We ran DD-r2SCANH on Nb2Co2SiGe (P-4m2) (+2.4% uniaxial strain along [001], other dimensions held) and found that its calculated band gap Eg is 1.36 eV.

We ran DFT (PBEsol) on tetragonal Al1 La1 O1 (P4/nmm, #129) (under biaxial strain of +2% in the (001) plane) and found that its near-Fermi-level density of states (DOS, window half-width ≈ 0.2 eV) is 0.543 states/eV per atom, its strain energy is 5.876 meV atom⁻¹ and its average in-plane stress (tensile positive) is 2.138 GPa.

When Zn2Si2P3Sb (C2) is calculated with PBEsol+D3, the calculated band gap Eg is 0.88 eV.

When orthorhombic In4 Te3 (Pnnm, #58) is calculated with optPBE-vdW (remark: doubtful: it includes the strain energy of another functional's geometry), the formation energy from the elements is -0.29 eV/atom. In experiments on it, the formation enthalpy is -235.5 kJ/mol (powder, 298.15 K, bomb calorimetry of the reaction with Te to InTe).

When NdCN2F (Cmcm) is calculated with DFT (PBEsol), the volume is 12.3 Å³ per atom.

When AlAs2GaN4 (I-4) (on the lattice of AlIn2GaN4) is calculated with r2SCAN meta-GGA, the average nearest-neighbor distance is 1.969 Å and the average distance from the As site to its 4 nearest neighbors is 2.168 Å.

We ran DFT (PBEsol) on In4Pb (P-3m1) and found that its volume is 26.4 Å³ per atom.

We ran DFT-LDA on tetragonal Cu3 Ge1 O4 (I-42m, #121) and found that its calculated band gap Eg is 0.00 eV.